formula	symmetry	theory	cell volume per atom [Å^3/atom]	expt.
Cl2 Se2	Aea2, No. 41	r2SCAN+D4	34.1	Cl2 Se2 (P21/c): volume = 29.72 Å³/atom (diffraction)
K1 Pd2 Si2	I4/mmm, No. 139	DFT-r2SCAN	18.8	-
HgOs3O9	P-3m1	DFT-r2SCAN	12.6	-
Ca1 Mg2	Fd-3m, No. 227	DFT-r2SCAN	28.3	Ca1 Mg2 (P63/mmc): volume = 28.74 Å³/atom (293 K, diffraction)
Ag1 Cs1 Mg1 Te2	P21/c, No. 14	r2SCAN+rVV10	32.8	-
Ac2BiTe	R-3m	DFT-r2SCAN	39.4	-
F3 Hg1 Rb1	Cmce, No. 64	DFT-r2SCAN	20.2	F3 Hg1 Rb1 (Pm-3m): volume = 17.86 Å³/atom (diffraction)
Mg1 Pd1 Si1	F-43m, No. 216	DFT-r2SCAN	17.4	-
LiTiAs	Pnma	DFT-r2SCAN	14.8	-
K2 Sb4 Zn1	I-42d, No. 122	DFT-PBE	35.3	-
Li1 N1 Sn1	R-3m, No. 166	r2SCAN+rVV10	14.9	-
Al1 Nb3 Zr2	P63/mmc, No. 194	DFT-r2SCAN	19.6	-
K8 S9 Sb2	P-3m1, No. 164	DFT-r2SCAN	38.3	-
Ge1 Sb1 Zr1	P4/nmm, No. 129	r2SCAN+rVV10	21.0	-
Cu1 La1 Pd1 Si2	I-4m2, No. 119	DFT (LDA)	16.9	-
CaMg6ZrB4	P3m1	DFT-PBEsol	16.7	-
Ce1 O4 Sr2	Pbam, No. 55	DFT-r2SCAN	16.3	-
O4 Si1 Zn2	I-42m, No. 121	DFT-r2SCAN	12.3	O4 Si1 Zn2 (R-3): volume = 12.42 Å³/atom (diffraction)
As4 H6 Nb1 O18 Ta1	P1, No. 1	DFT-r2SCAN	11.6	-
I2 S2 Sc1 Y1	Pmm2, No. 25	vdW-DF-cx	31.2	-
N2 W1 Zn1	R3m, No. 160	r2SCAN+rVV10	10.4	-
ferroelectric LiNbO3	R3c	r2SCAN+rVV10	10.5	volume = 10.61 Å³/atom (293 K, diffraction)
O12 Rb2 Te1 W3	P31c, No. 159	DFT-r2SCAN	15.7	volume = 15.46 Å³/atom (diffraction)
Cd2 Cl6 Hf1	P-1, No. 2	HSE06+D3	25.3	-